PBEsol gives ordered Zr₂CS₀.₅Se₀.₅ (P-6m2, no. 187) a calculated E_gap of 0.0 eV.

MS1 gives CuMoTi₂ (P4/mmm, no. 123) (in the Ti₂MoAl lattice) a D(E) averaged from about 0.2 eV below to about 0.2 eV above E_F of 0.988 states/eV per atom and a ⟨v_F⟩ of 3.260 10⁵ m/s.

r2SCAN gives GePdZr (P-6m2, no. 187) an in-plane ρλ product of 27.04 10⁻¹⁶ Ω m² and a ρ_0λ along c of 9.391 10⁻¹⁶ Ω m².

HSE06 predicts that Mg₂Sc₂Zn (I4/mmm, no. 139) has a D(E) averaged from about 0.4 eV below to about 0.4 eV above E_F of 0.556 states/eV per atom and a maximum zone-centre vibrational frequency of the computational cell of 247.0 cm^-1.

HSE06 gives Au₄Mg₂Rh (I4/mmm, no. 139) a heat of formation of -0.4 eV per atom.

LAK gives CoMn (P-6m2, no. 187) a calculated E_gap of 0.0 eV.

r2SCAN predicts that ordered BeZnTe₀.₅Se₁.₅ (Pm, no. 6) (biaxial ε_∥ = +1%, (100) plane) has a unit cell dimension a of 6.419 Å, a lattice constant b of 3.921 Å, a lattice parameter c of 6.853 Å, a ρ_calc of 4.941 g/cm^3, a mean NN distance of 2.348 Å and a min. Se–1NN distance of 2.261 Å.

rev-vdW-DF2 gives HfTi2Zn (P4/mmm) a D(E) averaged from about 0.2 eV below to about 0.2 eV above E_F of 1.167 states/eV per atom and a ⟨v_F⟩ of 2.425 10⁵ m/s.

PBEsol predicts that CdHgS2 (C2) (+1.2% biaxial strain in the (010) plane) has a lowest zone-center optical phonon frequency (negative if imaginary) of 30.81 cm^-1.

HSE06 gives VPd7 (I4/mmm) (+2% uniaxial strain along [110]) an atomic volume of 15 Å^3/atom.

HSE06 gives BY₂ (R-3m, no. 166) (remark: without LO-TO splitting) a highest phonon wavenumber at q = 0 (without LO–TO splitting) of 450 cm^-1.

PET-MAD-S 1.6+D3(BJ) (machine-learned potential) predicts that SrRu2O6 (P-31m) (-4.5% biaxial strain in the (0001) plane, other dimensions held) has a lowest zone-center optical phonon frequency (negative if imaginary) of 25.06 cm^-1.

HSE06 predicts that Ag2ScF5 (Immm) (at 6 GPa) has a calculated E_gap of 3.5 eV.

HSE06 gives LiRuF6 (P312) (+1.2% biaxial strain in the (0001) plane) a calculated E_gap of 3.5 eV.

LDA predicts that ordered Hf₀.₇₅Zr₀.₂₅C (Pm-3m, no. 221) has a heat of formation of -1.0 eV per atom.

r2SCAN gives ordered Sn₀.₆Si₀.₄ (Imm2, no. 44) (+0.5% strain applied along the [010] axis) (remark: without LO-TO splitting) a highest phonon wavenumber at q = 0 (without LO–TO splitting) of 384 cm^-1.

r²SCAN+SOC gives AsLa₂Te (R-3m, no. 166) (biaxial ε_∥ = -1%, (11-20) plane) an atomic volume of 32 Å^3/atom.

HSE06 gives C₂Fe (Immm, no. 71) a D(E) averaged from about 0.4 eV below to about 0.4 eV above E_F of 0.039 states/eV per atom.

PBEsol predicts that MgNiO₂ (P4/mmm, no. 123) (remark: doubtful) has a lowest zone-center optical phonon frequency (negative if imaginary) of 212.6 cm^-1.

PBEsol predicts that ZrNiCuAl (P-3m1) has a bulk resistivity at room temperature of 30 uOhm cm.

HSE06 gives GeInLaSi (P3m1, no. 156) an atomic volume of 24 Å^3/atom.

SevenNet-l3i5 (machine-learned potential) gives ordered Ge₀.₁Sn₀.₉ (R3m, no. 160) (biaxial ε_∥ = +1.5%, (0001) plane) a total energy per atom referenced to zero strain of 1.690 meV per atom and a mean in-plane stress σ_∥ (positive = tensile) of 0.517 GPa.

r2SCAN gives As₂Ni₂Sr (I4/mmm, no. 139) an atomic volume of 18 Å^3/atom.

mBEEF gives ordered SrRu₂SiAs₀.₅P₀.₅ (Amm2, no. 38) (-2% strain applied along the [010] axis) a D(E) averaged from about 0.2 eV below to about 0.2 eV above E_F of 0.454 states/eV per atom, a total energy per atom referenced to zero strain of 6.078 meV per atom and a tension-positive uniaxial stress of -5.050 GPa.

r2SCAN gives GaHfMgRh (F-43m, no. 216) a lowest zone-center optical phonon frequency (negative if imaginary) of 100.6 cm^-1.

r2SCAN predicts that Ir3Ga (I4/mcm) has an atomic volume of 14 Å^3/atom.

DD-RSH-CAM predicts that rock salt MgO (+2.25% strain applied along the [111] axis) has a calculated smallest direct gap of 8.216 eV. In experiments on unstrained MgO (Fm-3m), the band gap is 7.8 eV.

r²SCAN+D3(BJ) gives GaAl4BP6 (Cm) an electron effective mass of 0.36 m0.

PBEsol gives CoIn₂Sc₃ (P4/mmm, no. 123) (biaxial ε_∥ = -2.4%, (110) plane) a lattice strain Δd/d_0 of the (110) planes of 1.766 %.

SOGGA11 predicts that W4Nb3 (R3m) has an atomic volume of 17 Å^3/atom.

PBEsol predicts that BaCa2P2 (P-3m1) has a bulk modulus of 43 GPa.

r2SCAN predicts that HfO₂ (Pmn2₁, no. 31) (+1.12% [100]/[010] shear strain) has a lowest zone-center optical phonon frequency (negative if imaginary) of 116.8 cm^-1, a ⟨ε_∞⟩ of 4.690 and a zero-frequency electronic refractive index (directional average) of 2.166. In the lab, unstrained HfO2 (phase not stated) shows an electronic permittivity of 4 (from refractive index squared) and a refractive index of 1.95 (infrared).